DFT results

With MACE-MPA-0 (machine-learned potential), we obtain for Mn2ZrPbO6 (R3) (remark: without LO-TO splitting) a highest zone-center phonon frequency of 557 cm-1.
Calculations on MgHgAl4O8 (F-43m) with MACE-MPA-0 (machine-learned potential) (remark: without LO-TO splitting) yield a highest zone-center phonon frequency of 806 cm-1.
Calculations on Si3As4 (P31c) (biaxially strained by -3.6% in the (0001) plane) with PET-MAD-S 1.6+D3(BJ) (machine-learned potential) (remark: without LO-TO splitting) yield a highest zone-center phonon frequency of 453 cm-1.
With LDA, we obtain for AgTaO3 (Pm-3m) (-2% biaxial strain in the (001) plane) (remark: without LO-TO splitting) a highest zone-center phonon frequency of 694 cm-1.
Calculations on BaMgPt6O8 (Pm-3) with MACE-MPA-0 (machine-learned potential) (remark: without LO-TO splitting) yield a highest zone-center phonon frequency of 508 cm-1.
With PBE, we obtain for TiTa (Cmmm) (remark: without LO-TO splitting) a highest zone-center phonon frequency of 172 cm-1.
With MACE-MPA-0 (machine-learned potential), we obtain for NdMnO3 (neodymium manganite) (Pm-3m) (remark: not the ground state; without LO-TO splitting) a highest zone-center phonon frequency of 575 cm-1. As measured, NdMnO3 (Pnma) has a highest zone-centre phonon of 606.2 cm⁻¹ (polarized micro-Raman at room temperature).
Calculations on Al3As2Sb (P3m1) (-4.5% equibiaxial strain in (11-20), other strain components zero) with PBE (remark: without LO-TO splitting) yield a highest zone-center phonon frequency of 400 cm-1.
Calculations on ErNbO2 (R-3m) with MACE-MPA-0 (machine-learned potential) (remark: without LO-TO splitting) yield a highest zone-center phonon frequency of 369 cm-1.
With MACE-MPA-0 (machine-learned potential), we obtain for La3TiBi2O9 (Cmmm) (remark: without LO-TO splitting) a highest zone-center phonon frequency of 630 cm-1.
With MACE-MPA-0 (machine-learned potential), we obtain for BaCaSn2O6 (P4/mmm) (remark: without LO-TO splitting) a highest zone-center phonon frequency of 730 cm-1.
Calculations on γ-titanium monoaluminide (biaxially strained by -1.2% in the (100) plane) with PBEsol (remark: without LO-TO splitting) yield a highest zone-center phonon frequency of 321 cm-1.
Calculations on B2 BeNi (+1.6% equibiaxial strain in (001), other strain components zero) with PET-MAD-S 1.6 (machine-learned potential) (remark: without LO-TO splitting) yield a highest zone-center phonon frequency of 474 cm-1.
Calculations on zinc-blende ZnS (F-43m) (+1.6% uniaxial strain along [001]) with PBE (remark: without LO-TO splitting) yield a highest zone-center phonon frequency of 259 cm-1. When unstrained ZnS (F-43m) is measured, the highest zone-centre phonon is 276.9 cm⁻¹ (inelastic neutron scattering at room temperature).
Calculations on NbMoN2 (P-3m1) with PET-OMat-S (machine-learned potential) (remark: without LO-TO splitting) yield a highest zone-center phonon frequency of 512 cm-1.
Calculations on MgCdZnO3 (P3m1) with CHGNet 0.3.0 (machine-learned potential) (remark: without LO-TO splitting) yield a highest zone-center phonon frequency of 503 cm-1.
Calculations on FeNi7 (C2/m) with PET-OMat-S (machine-learned potential) (remark: without LO-TO splitting) yield a highest zone-center phonon frequency of 297 cm-1.
With PBEsol, we obtain for ordered Hf0.5Ti0.5N (P4/mmm) (2 GPa) (remark: without LO-TO splitting) a highest zone-center phonon frequency of 582 cm-1.
Calculations on WMo2 (P-3m1) (-1.2% [0001] uniaxial strain) with PET-OMAD-S (machine-learned potential) (remark: without LO-TO splitting) yield a highest zone-center phonon frequency of 232 cm-1.
With PBEsol, we obtain for Na2SeO (P31m) (remark: without LO-TO splitting) a highest zone-center phonon frequency of 573 cm-1.
With MACE-MPA-0 (machine-learned potential), we obtain for Sr2PdO3 (Immm) (+1.5% biaxial strain in the (100) plane) (remark: without LO-TO splitting) a highest zone-center phonon frequency of 476 cm-1.
Calculations on Sn4Si3C (Pm) with PET-OMAD-S (machine-learned potential) (remark: without LO-TO splitting) yield a highest zone-center phonon frequency of 770 cm-1.
With PBE, we obtain for Zn4InAlO7 (P63/mmc) (remark: without LO-TO splitting) a highest zone-center phonon frequency of 698 cm-1.
Calculations on K6Cl5Br (Cmmm) with PET-OMAD-S (machine-learned potential) (remark: without LO-TO splitting) yield a highest zone-center phonon frequency of 182 cm-1.